Computed values

GFN1-xTB (tight binding) run on WMoS2Se2 in No. 6 (remark: doubtful: it relaxed to a cell whose proportions differ from the given one's by over 8%) finished: conduction-band effective mass = 0.86 m_e
PET-MAD-S 1.6 (machine-learned potential) run on Ba2NF in No. 164 finished: formation energy = -2.00 eV atom⁻¹
DFT (PBEsol) run on cubic K3Bi in Fm-3m finished: average volume per atom = 39.1 Å³/atom; vs measured: K3Bi (P63/mmc): volume = 45.17 Å³/atom (diffraction)
PET-OMat-S (machine-learned potential) run on KBiHf2O6 in No. 25, +1.5% [100] uniaxial strain finished: elastic strain energy = 2.079 meV atom⁻¹, σ_uniaxial (tensile > 0) = 3.037 GPa
mBJ run on CdZn3Se2Te2 in No. 6, (001) biaxial strain, ε = +2.4% (remark: doubtful) finished: hole effective mass m_h* harmonically averaged over directions = 0.566 m_e
DFT-LDA run on Ba2ZrPbO6 in No. 87 finished: theoretical minimum vertical band gap = 2.443 eV
EAM (force field) run on Fe2CoPd5 in P4/mmm (remark: without LO-TO splitting) finished: ω_max(Γ) = 240 1/cm
r2SCAN+D4 run on InGaP2 in Cm, +0.75% uniaxial strain along [100] finished: hole effective mass m_h* harmonically averaged over directions = 0.227 m_e
DFT (PBE) run on tetragonal tungstia in No. 129 finished: frequency of the lowest Γ-point optical mode (negative values denote imaginary frequencies) = -162.4 1/cm
GFN1-xTB (tight binding) run on TaW3S7Se in No. 156 finished: near-Fermi-level density of states (DOS, window half-width ≈ 0.4 eV) = 0.253 states/eV per atom, G_H = 29.37 GPa, isotropic Young's modulus in the Voigt–Reuss–Hill (VRH) scheme = 76.04 GPa, C11 = 187.8 GPa, C12 = 39.88 GPa, C13 = 13.94 GPa
DFT (PBEsol) run on Ti8C5 in R-3m, +1% biaxial strain in the (11-20) plane, other dimensions held finished: near-Fermi-level density of states (DOS, window half-width ≈ 0.4 eV) = 0.514 states/eV per atom, elastic strain energy = 3.310 meV atom⁻¹, average of the two in-plane principal stresses (tension taken as positive) = 4.193 GPa
DFT (PBE) run on ZnGeN2 (zinc germanium dinitride) in No. 160 finished: G_H = 74.24 GPa, isotropic Young's modulus in the Voigt–Reuss–Hill (VRH) scheme = 190.2 GPa, C11 = 260.6 GPa, C12 = 106.8 GPa, C13 = 69.45 GPa, C33 = 289.8 GPa
r2SCAN meta-GGA run on Ir2NiSi6 in No. 71 finished: near-Fermi-level density of states (DOS, window half-width ≈ 0.2 eV) = 0.239 states/eV per atom
rev-vdW-DF2 run on Ge2BiSb3Te8 in No. 6, (001) biaxial strain, ε = +0.75% (remark: doubtful: the k-points may have missed a band edge, or a crossing of bands) finished: theoretical band gap = 0.22 eV
DFT (PBEsol) run on 4H-carborundum, +2% [11-20] uniaxial strain finished: elastic strain energy = 5.441 meV atom⁻¹, σ_uniaxial (tensile > 0) = 8.833 GPa
DFT-LDA run on ScBiAl2O6 in I-42m, at 5 GPa finished: average volume per atom = 9.6 Å³/atom
DFT (PBEsol) run on Rh (elemental rhodium) in No. 225 finished: C44 = 217.3 GPa, Poisson's ratio (Voigt–Reuss–Hill average) = 0.251, longitudinal sound velocity v_l (polycrystalline) = 6.603 km s⁻¹, S-wave velocity of the polycrystalline material = 3.806 km s⁻¹, Debye temperature (elastic) = 526.0 K; vs measured: C44 = 184 GPa (single crystal), Poisson's ratio = 0.26 (fcc, 293 K), longitudinal speed of sound = 6 km/s, transverse speed of sound = 3.64 km/s, Debye temperature = 480 K (low-temperature value)
r2SCAN meta-GGA run on CuAl5 in No. 38 finished: theoretical band gap = 0.00 eV
DFT (PBE) run on LaSbO3 in P21/m finished: crystallographic density D_x = 6.208 g/cm3, mean distance to the closest neighbouring atom = 2.123 angstrom, lattice parameter along the a axis = 4.219 angstrom, lattice parameter b = 5.525 angstrom, c-axis lattice parameter = 7.149 angstrom, ∠(a, c) of the conventional cell = 97.76 °
PET-MAD-S 1.6 (machine-learned potential) run on cubic perovskite rubidium magnesium trifluoride in No. 221 finished: average volume per atom = 13.3 Å³/atom
DFT-LDA run on CaFCl in No. 129, (001) biaxial strain, ε = -0.75% finished: lattice parameter along the a axis = 3.752 angstrom, c-axis lattice parameter = 6.695 angstrom, crystallographic density D_x = 3.332 g/cm3, mean distance to the closest neighbouring atom = 2.481 angstrom, min. F–1NN distance = 2.291 angstrom, distance from fluorine to the furthest atom in its first coordination sphere = 2.291 angstrom; vs measured: unstrained CaFCl (P4/nmm): a = 3.89, c = 6.81 Å (X-ray diffraction)
MACE-MPA-0 (machine-learned potential) run on Sn2Ge3Si3 in No. 156 (remark: without LO-TO splitting) finished: ω_max(Γ) = 323 1/cm
PBE+D3(BJ) run on Bi5SbSe4Te5 in No. 8, (001) biaxial strain, ε = -1.2% finished: elastic strain energy = 2.028 meV atom⁻¹, average of the two in-plane principal stresses (tension taken as positive) = -0.880 GPa
DFT (PBEsol) run on ZnZrO2Se in No. 123 finished: formation energy = -1.66 eV atom⁻¹
DFT (PBE) run on NbW2Si6 in No. 21 finished: formation energy = -0.37 eV atom⁻¹
PBE+U run on Eu2Ni2Tl in No. 127 finished: average volume per atom = 23.2 Å³/atom
DFT (PBEsol) run on Pt2NCl in P-4m2, +0.8% biaxial strain in the (001) plane (remark: without LO-TO splitting) finished: ω_max(Γ) = 735 1/cm
DFT (PBE) run on MgZnF4 in Cmmm, +0.8% uniaxial strain along [010] finished: elastic strain energy = 0.311 meV atom⁻¹, σ_uniaxial (tensile > 0) = 1.079 GPa
HSE06 hybrid DFT run on cubic barium zirconium oxide in No. 221, pressure: 3 GPa finished: theoretical band gap = 4.72 eV; vs measured: BaZrO3 (cubic perovskite, Pm-3m) at ambient pressure: band gap = 5.3 eV
r2SCAN meta-GGA run on Cd2Hg2S3Se in No. 156 finished: conduction-band effective mass = 0.05 m_e
MACE-MPA-0 (machine-learned potential) run on NiAg3 in P4/mmm, -1% uniaxial strain along [110] (remark: without LO-TO splitting) finished: ω_max(Γ) = 179 1/cm
DFT-LDA run on bcc nickel finished: average volume per atom = 10.1 Å³/atom; vs measured: Ni (Fm-3m): volume = 10.94 Å³/atom (diffraction)